Simulation summary

* RbLuAsI (R3m, #160): PBE+D3(BJ) theoretical direct band gap 2.100 eV
* GaB2N2P (P3m1, #156), at 16 GPa: LDA theoretical direct band gap 1.152 eV
* TiSiC2 (P3m1), -1% uniaxial strain along [0001]: HSE06 theoretical direct band gap 2.253 eV
* MgCdTe2 (P-4m2, #115), on the lattice of MgMnTe2: HSE06 theoretical direct band gap 2.547 eV
* Sc2InGaO6 (P-6m2, #187): LDA theoretical direct band gap 2.657 eV
* YGa2N3 (Cm, #8): PBE theoretical direct band gap 1.125 eV
* AgCo4InS8 (F-43m), at 4 GPa: PW91 theoretical direct band gap 0.648 eV
* NaSrIn3P4 (P-43m, #215): HSE06@PBE theoretical direct band gap 0.852 eV
* SiO2 (P1, #1), -3.6% biaxial strain in the (001) plane, other dimensions held: PBE0@PBE theoretical direct band gap 8.398 eV; vs observed: unstrained SiO2 (P42/mnm): optical gap 8.75 eV (single crystal, 290 K, optical absorption threshold)
* WMo3S8 (P-6m2), +1% biaxial strain in the (0001) plane, other dimensions held: LAK theoretical direct band gap 1.599 eV
* BiSbSeTe2, sheet, +1% biaxial strain in its plane: PBE theoretical direct band gap 1.003 eV
* SnSiO4 (Cmmm, #65): r2SCAN+rVV10 theoretical direct band gap 3.072 eV
* tetragonal rutile SnO2, +2% biaxial strain in the (001) plane, other dimensions held: HSE06@PBE theoretical direct band gap 1.986 eV; vs observed: unstrained SnO2 (tetragonal, P42/mnm): band gap 3.6 eV
* KLiS2 (P3m1): GW (G₀W₀@PBE) theoretical direct band gap 3.128 eV
* Y2Al5BN8 (P3m1, #156): HSE06 theoretical direct band gap 3.170 eV
* Ga3P2As (P3m1, #156), at 8 GPa: PBE+D3(BJ)+SOC theoretical direct band gap 1.543 eV
* CdTe: PBE theoretical direct band gap 0.581 eV; vs observed: band gap 1.45 eV (bulk)
* t-HfO2, at 12 GPa: LDA theoretical direct band gap 4.603 eV; vs observed: HfO2 (monoclinic, P21/c) at ambient pressure: smallest direct gap 5.61 eV (powder, 300 K, diffuse reflectance)
* AlTaO4 (Cmmm, #65), +2% biaxial strain in the (100) plane: LDA theoretical direct band gap 1.928 eV
* In2TeO (Ima2, #46): HSE06@PBE theoretical direct band gap 1.456 eV
* Sn3GeSi2N8 (Pm, #6), -1.5% biaxial strain in the (001) plane: HSE06@PBE theoretical direct band gap 2.677 eV
* Al3GaN4 (Pm-3m, #221), at 12 GPa: LDA (VWN) theoretical direct band gap 2.211 eV; vs observed: Al0.75Ga0.25N (alloy, wurtzite, P63mc): band gap 5.25 eV (film, 300 K, deep-UV photoluminescence)
* Ge2NBr (Pmn21), on the lattice of Ge2NCl: PBE theoretical direct band gap 0.807 eV
* RuSbS (P21/c), +0.75% uniaxial strain along [010]: HSE06@PBE theoretical direct band gap 1.796 eV